Computed values

With PET-OMAD-S (machine-learned potential), we obtain for ordered Hf0.5Zr0.5NbO4 (space group P2/m) (under uniaxial strain of +3% in the [010] direction, other dimensions fixed) a strain energy per atom of 10.98 meV per atom and a longitudinal stress in uniaxial tension (+) or compression (−) of 10.92 GPa. Calculations on kagome iron monogermanide (magnetic moments reversed on every other (0001) plane) with PBEsol yield a calculated E_gap of 0.00 eV. In experiments on FeGe (hexagonal kagome (CoSn type), P6/mmm), the band gap is 0 eV (metallic, no gap). Calculations on MgSiNSb (space group P3m1) (under uniaxial strain of +2% in the [0001] direction, other dimensions fixed) with PBEsol yield an avg. NN distance r_NN of 2.045 Å, a distance from nitrogen to the closest atom in its first coordination shell of 1.714 Å and a d_max from N to its first coordination shell of 1.714 Å. With PBEsol, we obtain for ordered SnS0.5Se0.5 (space group R-3m) a crystal density of 5.808 g/cm3, an avg. NN distance r_NN of 2.900 Å, an a-axis lattice constant of 4.133 Å, a c lattice constant of 20.20 Å and a ⟨d⟩ from the Sn site to its 6 NNs of 2.921 Å. With r2SCAN, we obtain for Ge6S3SeTe2 (space group C2/m) a volume per atom of 22.9 Å³/atom. With LDA, we obtain for ordered GeS0.25Se0.25Te0.5 (space group Pm) a calculated E_gap of 0.50 eV. With PBE, we obtain for quadruple perovskite CaCu3Mn4O12 (space group Im-3) an a-axis lattice constant of 7.251 Å, a crystal density of 5.596 g/cm3 and an avg. NN distance r_NN of 1.954 Å. As measured, it has a = 7.241 Å (cubic perovskite-like, X-ray diffraction). Calculations on RbO4I (space group F-43m) (at 1.5 gigapascals) with PBEsol yield a calculated E_gap of 1.82 eV. With PBE, we obtain for MgCdZnS3 (space group P3m1) (biaxial ε_∥ = +1.2%, (0001) plane) a volume per atom of 23.4 Å³/atom. With HSE06@PBE, we obtain for ordered MgSn0.5Ge0.5O3 (space group R3) a calculated E_gap of 4.62 eV. With PET-MAD-S 1.6 (machine-learned potential), we obtain for Sc2InGa3N6 (space group Amm2) (remark: without LO-TO splitting) a highest Γ-point phonon frequency of 693 cm⁻¹. With PBE, we obtain for Cd3In2 (space group P-3m1) a calculated E_gap of 0.00 eV. With rev-vdW-DF2, we obtain for α-AuO2F6 (at 1.5 gigapascals) a calculated E_gap of 0.00 eV. Calculations on 2H-aluminium nitride with PBEsol yield an elastic tensor component C33 of 353.2 GPa, an elastic tensor component C44 of 111.1 GPa, a ν (Hill average) of 0.252, an empirically estimated Vickers hardness of 17.98 GPa, a polycrystalline longitudinal elastic wave velocity v_l of 10.51 km/s and an aggregate shear-wave velocity V_S of 6.050 km/s. In experiments on it, the C33 is 395 GPa (hexagonal, single crystal, 298 K), the C44 is 118 GPa (hexagonal, single crystal, 298 K), the Poisson's ratio is 0.25 (hexagonal, ceramic), the Knoop hardness is 1200 kgf/mm² (ceramic, 100 g load), the longitudinal speed of sound is 10.4 km/s and the transverse speed of sound is 6.27 km/s (ceramic, hot pressed, 1% porosity). Calculations on HfTi2O6 (space group P-3m1) with r2SCAN (remark: doubtful: it includes the strain energy of another functional's geometry) yield a heat of formation of -3.33 eV per atom. With MACE-MPA-0 (machine-learned potential), we obtain for Ca3Cu2O4Cl2 (space group I4/mmm) ((001)-plane biaxial strain: +1%, cell clamped out of plane) a strain energy per atom of 2.440 meV per atom and an average in-plane normal stress (+ tensile, − compressive) of 2.549 GPa.